Formula; Symmetry; Case; observed; Functional; Remark; Result
MnRhTe4; P21/m; -; -; DFT (r2SCAN); the magnetic order is undecided; "largest local moment 3.86 μB; magnetic polarization J 0.26 T; absolute value of the spin polarization at E_F 6 %; energy advantage of parallel spin alignment over the best alternative arrangement -1 meV per magnetic atom"
V4RuPt7; Cmm2; -; -; DFT (LDA); -; volume per atom 13.8 Å^3/atom
Ca2CdO3; Fddd; La on Ca's site; -; a hydrogen-like model (on r²SCAN's band mass); a hydrogen-like estimate; "La donor level below the conduction band minimum (HSE06) 0.02 eV; HSE06 energy separation between the deepest defect level and the nearest band edge 0.02 eV"
RbMgAlS3; C2221; -; -; r²SCAN+rVV10; -; volume per atom 26.3 Å^3/atom
InS; Cm; -; InS (Pnnm): formation enthalpy -140 kJ/mol, or -0.7 eV/atom (298 K, thermochemical tables); DFT (PBEsol); -; ΔH_f -0.51 eV atom⁻¹
Zn11SnTe8Se4; P1; -; -; r²SCAN+rVV10; -; volume per atom 26.8 Å^3/atom
Sr2FeTiO6; P4/mmm; -; -; r²SCAN+U; -; "rigidity modulus 112 GPa; E 277 GPa"
Ba2LaCeTi2N6; P21; neutral N vacancy; -; DFT (r2SCAN); -; net moment change per monovacancy (ΔM_vac) 0.95 μB
Tl2ZnB2O5; P-1; -; -; DFT (r2SCAN); -; magnetic moment per atom 0.00 μ_B/atom
Lu7ThV8O24; Pm; -; -; DFT (r2SCAN); -; "mass per unit volume 8.43 g/cm^3; energy relative to competing phases 18 meV/atom; cohesive energy E_c 6.82 eV atom⁻¹; density of states at the Fermi energy 0.17 per eV per atom"
Zn4Be6Ge3Si7N20; Pc; -; -; hybrid DFT (HSE06); -; "n-type DOS effective mass m_d* at the HSE06 level 0.39 m_0; electron complexity factor (HSE06) 0.9; HSE06 electron effective mass along the lightest direction 0.39 m_0; effective mass m* of electrons along the axis of largest mass from the HSE06 hybrid functional 0.43 m_0; smallest HSE06 direct gap between the first and second conduction bands near the band edge 0.15 eV; assured electron complexity factor (HSE06) 0.9"
PtTl2; I4/mcm; -; volume 21.58 Å³/atom (diffraction); r²SCAN+rVV10; -; volume per atom 22.0 Å^3/atom
CoNi3Pt2; C2/m; -; -; DFT (r2SCAN); -; "largest local moment 2.07 μB; magnetic polarization J 0.78 T; absolute value of the spin polarization at E_F 64 %; energy advantage of parallel spin alignment over the best alternative arrangement 31 meV per magnetic atom"
La3AlC; Imma; -; -; DFT (r2SCAN); -; volume per atom 28.3 Å^3/atom
zavaritskite (bismuth oxyfluoride); -; -; -; r²SCAN+D4; -; magnetic moment per atom 0.00 μ_B/atom
VZn3Ga3; R-3m; -; -; DFT (r2SCAN); -; magnetic moment per atom 0.00 μ_B/atom